Simulation summary

DFT (r2SCAN) run on La2Pd6Sb3 (lanthanum palladium antimonide) (space group P-62m) finished: reflectivity at 450 nm = 46 %, reflectivity at 550 nm = 54 %, reflectivity at 633 nm = 55 %, reflectivity at 650 nm = 54 %
DFT (r2SCAN) run on Re5Co2P12 (rhenium cobalt phosphide) (space group Pnnm) finished: shortest Co–P bond length = 2.14 angstrom, minimum P–P interatomic distance = 2.25 angstrom, shortest Re–P bond length = 2.33 angstrom
DFT (r2SCAN) run on intermetallic BaMgAg2In (space group I-4m2) (remark: metallic, and in good metals electrons carry most of the heat) finished: Wiedemann–Franz electronic thermal conductivity at room temperature = 33 W/(m K), bulk-to-shear modulus ratio = 3.47, longitudinal wave velocity = 3.16 km/s, speed of sound (transverse waves) = 1.44 km/s, average sound velocity = 1.63 km/s, θD = 162 K, minimum lattice thermal conductivity κ_min = 0.38 W/(m K)
hybrid DFT (HSE06) run on CaReF6 (calcium rhenium fluoride) (space group R-3) finished: calculated band gap = 4.2 eV
r2SCAN+rVV10 run on K2PbSnTe4 (potassium lead tin telluride) (space group I-42m) finished: cell volume per atom = 35 Å3/atom
r2SCAN+rVV10 run on rhombohedral graphite (C) (space group R-3m) finished: cell volume per atom = 9 Å3/atom; vs lab value: volume = 8.74 Å³/atom (diffraction)
DFT (r2SCAN) run on Sr6NiPd (space group P-31c) finished: magnetic polarization J = 0.005 T, spin polarization P at the Fermi energy = 20 %
DFT (r2SCAN) run on double perovskite Sr2SmSbO6 finished: number of 5d electrons per samarium atom in filled states = 1.3, DOS-weighted average of E − E_VBM over occupied Sm 5d states = -2.13 eV, number of 5s electrons per antimony atom in filled states = 0.7, DOS-weighted average of E − E_VBM over occupied Sb 5s states = -6.95 eV, number of 5p electrons per antimony atom in filled states = 1.1, DOS-weighted average of E − E_VBM over occupied Sb 5p states = -3.76 eV
r2SCAN+rVV10 shifted to the HSE06 gap run on Ag2CdIBr3 (space group P1) finished: E_onset (direct absorption, α = 1/μm) = 2.93 eV, calculated offset of the absorption onset above the band gap = 0.08 eV, E_onset (direct absorption, α = 10/μm) = 4.25 eV, direct absorption coefficient at 589 nm = 0.00 per μm, limiting efficiency of a 0.5-micrometre-thick solar cell based on the direct absorption spectrum = 5.5 %
r2SCAN+rVV10 run on C4H14Li2O12P4 (space group C2/c) finished: EFG Vzz (Li) = 0.11 ×10²¹ V/m², asymmetry parameter of the electric field gradient at Li = 0.15, Li quadrupolar coupling magnitude = 0.107 MHz, highest Li NQR frequency = 0.054 MHz, EFG Vzz (C) = 0.99 ×10²¹ V/m², asymmetry parameter of the electric field gradient at C = 0.47
r2SCAN+rVV10 run on Ba6Bi2AsP (space group P21/c) finished: As quadrupolar coupling magnitude = 26.6 MHz, highest As NQR frequency = 13.9 MHz, EFG Vzz (P) = 1.36 ×10²¹ V/m², asymmetry parameter of the electric field gradient at P = 0.55
DFT (r2SCAN) run on CaAu6Ge2 (calcium gold germanide) (space group P4/mmm) finished: ⟨q_Bader⟩(Ca) = 1.48 e, ⟨q_Bader⟩(Au) = -0.30 e, ⟨q_Bader⟩(Ge) = 0.14 e
DFT (r2SCAN) run on intermetallic Sr2Pd2Zn (space group Immm) finished: absorption cross section per unit volume of a small sphere in water from 400 to 700 nm = 30 μm²/μm³, absorption cross section per unit volume of a small sphere in water from 700 to 1350 nm = 8.2 μm²/μm³
r2SCAN+rVV10 run on Bi (space group Cmcm) finished: average volume of bismuth atoms by Bader partitioning = 33.7 Å^3
DFT (r2SCAN) run on ScFe6Sn6 (space group P6/mmm) finished: density of states at the Fermi energy = 0.45 per eV per atom
DFT (r2SCAN) run on Hf3ZrN (hafnium zirconium nitride) (space group Cm) finished: density of states at the Fermi energy = 0.30 per eV per atom